DFT results

Compound	Symmetry	Case	Functional	Volume [Å³ per atom]	experimental value
CaPbTi2O6 (calcium lead titanium oxide)	P4mm, tetragonal	under uniaxial strain of +1.2% in the [110] direction	PET-OMAD-S (machine-learned potential)	12.1	-
Zr3Si3N8	R3, rhombohedral	-	SevenNet-0 (machine-learned potential)	12.3	-
Sn3Ge3N8	C2, monoclinic	under uniaxial strain of -0.5% in the [100] direction	PET-OMAD-S (machine-learned potential)	12.9	-
Pt10In2CSe	Pmmm, orthorhombic	-	PBE	16.2	-
Mg2CdZn3O6 (magnesium cadmium zinc oxide)	Cm, monoclinic	under uniaxial strain of -2.25% in the [001] direction	r2SCAN	12.4	-
LaRu2BiO6	R32	-	r2SCAN	12.3	-
Li3VO4	Pnma	-3% uniaxial strain along [001]	r2SCAN	10.6	unstrained Li3VO4 (Pmn21): volume 10.65 Å³/atom (diffraction)
Se	Pmma, orthorhombic	-	PBEsol	22.1	Se (P21/c): volume 30.13 Å³/atom (diffraction)